1. Zn2SeTe (P3m1): PBEsol elastic Debye temperature 242.7 K
2. rhombohedral LiAsNF (R3m): PBE+D3(BJ) lowest optical phonon at the zone centre (negative if imaginary) 50.25 cm⁻¹, mean electronic relative permittivity 5.299, long-wavelength refractive index (mean over directions) 2.302, birefringence (extraordinary less ordinary index) -0.721
3. rhombohedral SiSn (R3m): PBE volume 27.9 Å³ per atom
4. monoclinic CdAlGaS$_4$ (P2), +2% uniaxial strain along [100]: PBEsol computed smallest direct gap 2.213 eV
5. rhombohedral GeSi$_4$ (R3m), +2% uniaxial strain along [0001]: PBEsol hole mass (harmonic mean over directions) 0.186 m_e, energy relative to the unstrained cell 4.362 meV/atom, uniaxial stress, positive in tension 3.393 GPa
6. rhombohedral Ga$_2$CS (R3m): PBEsol computed smallest direct gap 1.262 eV
7. tetragonal PbZrO$_3$ (P4mm), +1% biaxial strain in the (001) plane: r2SCAN+rVV10 computed band gap 2.53 eV
8. θ-Al2O3 (C2/m): MACE-MPA-0 (machine-learned potential) (remark: without LO-TO splitting) highest zone-center phonon 796 cm⁻¹; vs lab value: Al2O3 (corundum, R-3c): highest zone-centre phonon = 751 cm⁻¹ (ceramic, Raman backscattering)
9. tetragonal TiNbN$_2$ (P4/mmm), +1.6% uniaxial strain along [001]: PBEsol mean transverse strain -0.268 %
10. YInGa2O6 (R32): PBEsol electron effective mass 0.25 electron masses
11. palmierite-type Ba$_3$V$_2$O$_8$: PBE+U largest spin moment on one atom 0.000 μB
12. L12 Pd$_3$Mn: PBEsol volume 14.4 Å³ per atom; vs lab value: Pd3Mn (I4/mmm): volume = 14.83 Å³/atom (diffraction)
13. trigonal HgMg$_3$S$_2$Se$_2$ (P3m1), -3% biaxial strain in the (11-20) plane, other dimensions held: MACE-MPA-0 (machine-learned potential) energy relative to the unstrained cell 16.70 meV/atom, mean in-plane stress, positive in tension -3.608 GPa
14. trigonal SnSi$_5$ (P3m1), +1% biaxial strain in the (0001) plane: PBE volume 23.1 Å³ per atom
15. 4H-SiC (P63mc), +1.5% biaxial strain in the (0001) plane: GW (G0W0 from PBE) computed smallest direct gap 4.318 eV; vs lab value: unstrained SiC (3C, F-43m): smallest direct gap = 6.0 eV (298 K)
16. orthorhombic Cu$_2$ClI (Pmc2$_1$): PBE volume 24.2 Å³ per atom